LuInAl$_{2}$O$_{6}$ [P$\bar{3}$m1, No. 164] was studied in HISS, where its computed band gap equals 5.55 eV.
Within DFT (PBEsol), ScTiIrGa [P4mm, No. 99] is found to have a lowest optical phonon at the zone centre (negative if imaginary) of 107.2 cm⁻¹.
Within r²SCAN+D3(BJ)-ATM+SOC, Cu3Zn2Al [Cmmm] is found to have a volume of 12.4 Å³/atom.
Within optPBE-vdW, ScAgAl [Amm2, No. 38] is found to have a volume of 19.2 Å³/atom.
Within DFT (PBEsol), Ca$_{4}$Pt [P2/m, No. 10] is found to have an energy of formation of -0.40 eV/atom.
GeSi$_{5}$C$_{6}$ [R3, No. 146] was studied in HSE06 hybrid DFT, where its computed band gap equals 3.19 eV.
Within PET-OMat-S (machine-learned potential), La$_{2}$P [Pnnm, No. 58] (remark: without LO-TO splitting) is found to have a top optical phonon of 253 cm-1.
SrBaSi [P4$_{2}$/mmc, No. 131] was studied in HSE12, where its computed band gap equals 0.39 eV.
ordered BeS$_{0.2}$Se$_{0.8}$ [R3m, No. 160] was studied in r2SCAN meta-GGA, where its static permittivity equals 7.4.
Within r²SCAN+D3(BJ)-ATM, potassium metaaluminate [P6$_{3}$/mmc, No. 194] is found to have a volume of 11.0 Å³/atom. Experimentally, KAlO2 (Pbca) has a volume of 14.35 Å³/atom (300 K, diffraction).
Within r²SCAN-L, Au2Al3 [P-3m1] is found to have a volume of 17.9 Å³/atom.
ZrTaAu$_{8}$ [Cmmm, No. 65] was studied in PET-OMAD-S (machine-learned potential), where its energy of formation equals -0.18 eV/atom.
ScNbCo$_{4}$ [F$\bar{4}$3m, No. 216] (+1% biaxial strain in the (110) plane) was studied in PET-OMat-S (machine-learned potential), where its volume equals 13.1 Å³/atom.
aluminium arsenide was studied in RPA@r²SCAN, where its energy of formation equals -0.67 eV/atom. In the lab, it shows a formation enthalpy of -27.8 kcal/mol (298 K).
Ni$_{5}$Ge [C2/m, No. 12] was studied in AM05, where its density of states within about 0.2 eV of the Fermi level equals 1.333 states/eV per atom, its spin polarisation near the Fermi level equals -24.04 % and its largest spin moment on one atom equals 0.183 μB.
Within SevenNet-l3i5 (machine-learned potential), Sr$_{2}$CdO$_{3}$ [Imm2, No. 44] is found to have a lowest optical phonon at the zone centre (negative if imaginary) of 87.41 cm⁻¹.
Within DFT (PBEsol), AgBi$_{3}$O$_{6}$ [P2/m, No. 10] (on the lattice of CuBi3O6) (remark: without LO-TO splitting) is found to have a top optical phonon of 598 cm-1.
SrMg$_{2}$InAl [I4mm, No. 107] was studied in DFT-LDA, where its energy of formation equals -0.25 eV/atom.
ordered Ga$_{0.25}$Al$_{0.75}$P$_{0.25}$As$_{0.75}$ [Amm2, No. 38] (+1.5% biaxial strain in the (001) plane) was studied in DFT (PBEsol) (remark: without LO-TO splitting), where its top optical phonon equals 397 cm-1.
Within r2SCAN meta-GGA, Zr$_{8}$Co$_{2}$NiPt [P422, No. 89] is found to have a volume of 18.8 Å³/atom.
TiIrMgAl [F$\bar{4}$3m, No. 216] (on the lattice of TiIrZnAl) was studied in r2SCAN meta-GGA, where its mean distance to the nearest neighbour equals 2.650 Å and its mean distance from the Mg site to its 8 nearest neighbours equals 2.650 Å.
YNbO4 [F-43m] was studied in vdW-DF3-opt1, where its shear modulus (Hill average) equals 8.62 GPa, its Young's modulus (Hill average) equals 24.79 GPa, its elastic constant C11 equals 74.33 GPa, its elastic constant C12 equals 62.49 GPa and its elastic constant C44 equals 11.09 GPa.
Within DFT-LDA, TiTaGe [Pmmn, No. 59] is found to have a density of states within about 0.2 eV of the Fermi level of 0.680 states/eV per atom.
Sc3PtGa2Al3 [P-62m] was studied in AM05, where its volume equals 17.3 Å³/atom.
Within r2SCAN meta-GGA, Zr$_{3}$TaC$_{4}$ [Cmmm, No. 65] is found to have an electron-phonon coupling constant λ of 0.419 and an electrons' mean free path at 300 K of 9.285 nm.
Within DFT (PBEsol), SrCoZn$_{6}$ [P4/mmm, No. 123] (remark: without LO-TO splitting) is found to have a top optical phonon of 237 cm-1.
Within DFT (PBEsol), LiClF$_{2}$ [R$\bar{3}$m, No. 166] is found to have an energy of formation of -1.65 eV/atom.
Ga3Al2Bi2Sb3 [C2] was studied in PET-OMat-S (machine-learned potential), where its volume equals 31.5 Å³/atom.
ordered Sc$_{0.25}$In$_{0.25}$Al$_{0.5}$N [P$\bar{4}$m2, No. 115] (at 2.5 GPa) was studied in r2SCAN meta-GGA, where its volume equals 12.4 Å³/atom.
Within DFT (PBEsol), tetragonal perovskite barium lead oxide (-1% biaxial strain in the (100) plane) (remark: without LO-TO splitting) is found to have a top optical phonon of 615 cm-1.
ordered Sc$_{0.25}$In$_{0.25}$Ga$_{0.5}$N [P3m1, No. 156] (at 4.5 GPa) was studied in DFT (PBEsol), where its volume equals 12.8 Å³/atom.
Cs$_{2}$MgI$_{2}$Br$_{2}$ [I4/mmm, No. 139] was studied in DFT-LDA (remark: doubtful: it includes the strain energy of another functional's geometry), where its energy of formation equals -1.83 eV/atom.